Computed values

* Ag4(AsO4)Cl (I-4, #82): r²SCAN+rVV10 formation energy -0.7 eV per atom
* trigonal KLiSO4: r2SCAN meta-GGA formation energy -2.1 eV per atom
* La2CoGaO6 (P21/m, #11): r²SCAN+U density 7.33 g/cm³, energy above competing phases 1 meV/atom
* CsAlGe3O8 (P-1, #2): r2SCAN meta-GGA magnetic moment 0.0 μB per atom
* Mg5Sb2Te2 (F-43m, #216): r2SCAN meta-GGA formation energy -0.6 eV per atom
* YCuS2 (Pnma, #62): HSE06 hybrid DFT computed least direct gap 2.74 eV
* MgSnBr4 (C2/m, #12): HSE06 hybrid DFT computed band gap 3.0 eV
* Rh2IrPtAl4 (P4/mmm, #123): r2SCAN meta-GGA volume 14 Å³ per atom
* FeVO4 (Cmcm, #63), element: Li: r²SCAN+U mean binding energy of Li in the voids 3.03 eV per atom, mean voltage on filling with Li 3.03 V, swelling on filling with Li 7.7 %, Li atoms taken up per formula unit 1, energy above rivals once filled with Li 12 meV per atom
* CaFe4As2 (P42/mnm): r2SCAN meta-GGA magnetic moment 1.6 μB per atom
* Ni3HgN (Pm-3m): r²SCAN+rVV10 formation energy -0.1 eV per atom
* CsFeO2 (Pnma, #62): GGA-PBE volume 19 Å³ per atom
* KMgNbOF5 (P4mm, #99): r2SCAN meta-GGA density 3.29 g/cm³, energy above competing phases 152 meV/atom, cohesive energy 5.05 eV/atom
* AlRhSe3 (Pna21, #33): r2SCAN meta-GGA magnetic moment 0.0 μB per atom
* Cs3CoO3F (P21/m): r²SCAN+rVV10 magnetic moment 0.0 μB per atom
* MgZnGa (P4/nmm, #129): r2SCAN meta-GGA formation energy -0.1 eV per atom
* RaRu2O6 (Fd-3m, #227): r2SCAN meta-GGA volume 14 Å³ per atom
* Li7N2F (Cm, #8): GGA-PBEsol magnetic moment 0.0 μB per atom
* BaMg5Sb4 (Pmmn, #59): r²SCAN+rVV10 magnetic moment 0.0 μB per atom
* Ir3TeBr7 (R3m, #160): r²SCAN+rVV10 magnetic moment 0.0 μB per atom
* CsPb2I2Cl3 (C2/c): GGA-PBE magnetic moment 0.0 μB per atom
* KOsWO6 (Imma): a study of an altermagnet's splitting in HSE06 (with r²SCAN+rVV10's k-mesh correction) mean altermagnetic splitting in HSE06 0.034 eV
* Nb4O5Cl8 (C2): r²SCAN+rVV10 magnetic moment 0.0 μB per atom
* LiCaBi (P4/nmm, #129): r2SCAN meta-GGA computed band gap 1.1 eV
* Na2LuSbTe4 (P2/m, #10): r²SCAN+D3 volume 30 Å³ per atom
* NaBiS2 (R-3m): GGA-PBE computed band gap 1.4 eV; vs observed: NaBiS2 (alloy, Fm-3m): band gap = 1.4 eV (nanostructure, optical absorption)
* C3N4 (P63/m, #176): r2SCAN meta-GGA density 3.56 g/cm³, cohesive energy 5.48 eV/atom; vs observed: C3N4 (cubic (c-C3N4), primitive): density = 2.62 g/cm³ (X-ray density, recovered to ambient, X-ray diffraction)
* CsH2PO4 (Fdd2): DD-r²SCANH with spin-orbit coupling excess of the least direct gap over the band gap by DD-r2SCANH 0.00 eV
* Sr2PtZnAs2 (Pmmn, #59): GGA-PBE volume 24 Å³ per atom
* PbCuF4 (I4/mcm, #140): r2SCAN meta-GGA density 6.53 g/cm³, energy above competing phases -2 meV/atom, cohesive energy 3.91 eV/atom
* KYS2 (R-3m, #166): r²SCANh magnetic moment 0.0 μB per atom
* MnNi4Pt (Amm2): r2SCAN meta-GGA magnetic moment 1.2 μB per atom